According to rSCAN, the (100) surface of Al2NP (P-4m2) (16.0 Å film) (remark: doubtful: it includes the strain energy of another functional's geometry) has a specific surface energy of 0.94 J m⁻².
At the PET-OMAD-S (machine-learned potential) level, substitutional gallium on the cadmium site (GaCd) in cubic CdTe (1 in 16) shows a substitution energy of 0.48 eV.
At the revPBE level, the (010) facet of m-ZrO₂ (5.2 Å film) shows an EA of 1.58 eV. Experiment gives ZrO2 (phase not stated) an electron affinity of 2.4 eV.
At the r²SCAN level, the (11-20) facet of Zn₄SSe₃ (R3m, #160) (3.9 Å film) shows a valence band maximum below the vacuum level of 6.08 eV.
At the PBE level, Si₇C (P-43m, #215) (remark: doubtful: it includes the strain energy of another functional's geometry) shows a heat of formation of 0.17 eV/atom.
According to r2SCAN+D3(BJ), NbBr₄ (C2/m, #12) has a calculated largest energy gap near the Fermi level of 1.066 eV and a calculated HOMO-LUMO energy gap ΔEHL of 1.066 eV.
At the PET-OMAD-S (machine-learned potential) level, YNb₂V₄Sn₆ (C222, #21) shows a heat of formation of -0.30 eV/atom.
According to PBE+D3(BJ), a sheet of PtSeTe (P3m1) (2 layers) (remark: doubtful) has a work function of 5.07 eV.
At the PBE level, Li₂MnNiO₄ (I-4m2, #119) shows a density of states N(E) averaged over approximately EF ± 0.4 eV of 0.249 states/eV per atom, a spin polarisation near the Fermi level of 26.16 % and a largest single-site spin moment (m_max) of 3.270 Bohr magnetons.
According to HSE06, substitutional vanadium on the tungsten site in a sheet of WS₂ (14.3% V) (remark: doubtful) has a total spin moment ms of the cell of 1 Bohr magnetons.
According to PBE, pyrite-type PdAs₂ has an a-axis length of 6.075 Å. Experimentally, it has a = 5.983 Å (X-ray diffraction).
According to SCAN, a neutral missing germanium atom (VGe) in Si₂CGe (P-4m2, #115) (32-atom cell, from the pure elements) (remark: doubtful: it includes the strain energy of another functional's geometry) has a ΔEf of 0.79 eV.
According to PBE, the (100) facet of D023-ZrGa₃ (I4/mmm, #139) (6.0 Å film) has a specific surface energy of 1.23 J m⁻².
According to PBEsol, the (110) facet of V (Im-3m, #229) (6.3 Å film) has an average nearest-neighbour interatomic distance of 2.496 Å, a geometric slab thickness excluding atomic radii of 4.021 Å and a shortest interatomic distance of 2.496 Å.
At the PBEsol level, the (110) facet of LaOBiTe₂ (P4/nmm, #129) (4.2 Å film) (remark: doubtful: the cells may differ in a second way, such as a distortion that only some of them made, so their differences needn't come from the stated change) shows a valence band maximum below the vacuum level of 4.75 eV.
According to PBEsol, substitutional cadmium on the gold site (CdAu) in Ti₆IrAu (Pm-3, #200) (1 in 4) has a density of states N(E) averaged over approximately EF ± 0.4 eV of 1.193 states/eV per atom.
At the r2SCAN+rVV10 level, Sn₃SSe₅ (P31m, #157) (remark: doubtful: it includes the strain energy of another functional's geometry) shows a heat of formation of -0.48 eV/atom.
According to SCAN, neutral interstitial lithium (Liᵢ) in Cu₂InAlO₄ (R-3m, #166) (32-atom cell, from the pure elements) (remark: doubtful: it includes the strain energy of another functional's geometry) has a ΔEf of 0.39 eV.
At the r²SCAN level, the (111) facet of CaCl₂ (Fm-3m, #225) (7.6 Å film) shows a valence band maximum below the vacuum level of 7.68 eV.
At the PBEsol level, AlAg (P4/mmm, #123) shows a mass per unit volume of 6.917 g/cm^3, an average nearest-neighbour interatomic distance of 2.826 Å, an average bond length from Al to its 12 closest atoms of 2.840 Å and an average bond length from Ag to its 12 closest atoms of 2.840 Å.
At the PBEsol level, the (110) facet of L10 PdPt (5.8 Å film) shows a calculated band gap Eg of 0.00 eV.
According to PBEsol, OsRuB4 (Pmm2) has a heat of formation of -0.28 eV/atom.
At the rigid-ion Morse (force field) level, the (001) facet of GeSi₃O₈ (Immm, #71) (9.2 Å film) shows a specific surface energy of 1.94 J m⁻².
According to PBEsol, the (10-10) surface of ZrN (P63/mmc) (8.2 Å film) has a work function of 3.44 eV. As measured, ZrN (Fm-3m) has a work function of 3.9 eV.
According to PBEsol, a neutral F vacancy in perovskite KMgF3 (Pm-3m) (40-atom cell, from the pure elements) has a ΔEf of 6.78 eV.
At the PBEsol level, Na₄TlCl₄Br (R-3m, #166) shows a heat of formation of -1.62 eV/atom.
According to PET-OMat-S (machine-learned potential), WSiC2 (P63mc) has a volume of 11.7 Å3/atom.
According to PBEsol, a neutral missing arsenic atom (VAs) (site 4 of 5) in In₂Al₃As₅ (Cm, #8) (30-atom cell, from the pure elements) (remark: doubtful) has a ΔEf of 1.86 eV.
According to LDA, substitutional zinc on the gallium site (ZnGa) (site 4 of 8) in Ga₂SeS (P3m1, #156) (12.5% Zn) (remark: doubtful) has a total spin moment ms of the cell of 0.153 Bohr magnetons and a largest single-site spin moment (m_max) of 0.048 Bohr magnetons.
According to PET-MAD-S 1.6 (machine-learned potential), CdZnS₂ (P3m1, #156) has a volume of 22.4 Å3/atom.
At the PBE level, the (010) facet of MoPt2-type VNi₂ (8.9 Å film) shows a calculated band gap Eg of 0.00 eV.
At the HSEsol level, MnZn₅O₆ (P3m1, #156) shows a largest single-site spin moment (m_max) of 4.505 Bohr magnetons.